First-principles data

Ga₅P₂As₃ (Cm, No. 8) by PET-OMat-S (machine-learned potential) => volume 22.6 Å^3/atom
monoclinic BaBiO3 (C2/m), +2.4% biaxial strain in the (010) plane by r²SCAN => volume 17.1 Å^3/atom; vs experimental value: unstrained BaBiO3 (C2/m): volume 16.42 Å³/atom (diffraction)
WSeTe (P-6m2) by PBE+D3(BJ) => volume 22.0 Å^3/atom
cuprite (Cu₂O), +1.2% (001) biaxial strain by LDA => volume 12.2 Å^3/atom; vs experimental value: unstrained Cu2O (Pn-3m): volume 12.97 Å³/atom (diffraction)
B20 PtAl (P2₁3, No. 198), at p = 4 GPa by MEAM (force field) => volume 14.3 Å^3/atom
Mg3F2Br4 (I4/mmm), +2.4% biaxial strain in the (001) plane by PBEsol => volume 26.2 Å^3/atom
In4P2NSb (R3m), +1% biaxial strain in the (0001) plane by PET-OMat-S (machine-learned potential) => volume 26.2 Å^3/atom
manganese gallium tin oxide MnGa₂SnO₆ (P6̄m2, No. 187) by PBEsol => volume 11.4 Å^3/atom
calcium lanthanum gold silicide CaLaAuSi₃ (Amm2, No. 38), -2.25% (001) biaxial strain by r²SCAN => volume 21.3 Å^3/atom
scandium gallium aluminum nitride ScGa₄Al₃N₈ (Pm, No. 6) by PET-OMAD-S+D3(BJ) (machine-learned potential) => volume 11.2 Å^3/atom
BaPbPBr (Pmm2, No. 25) by AM05 => volume 44.4 Å^3/atom
NbSiC₂ (P3m1, No. 156) by PBEsol => volume 12.2 Å^3/atom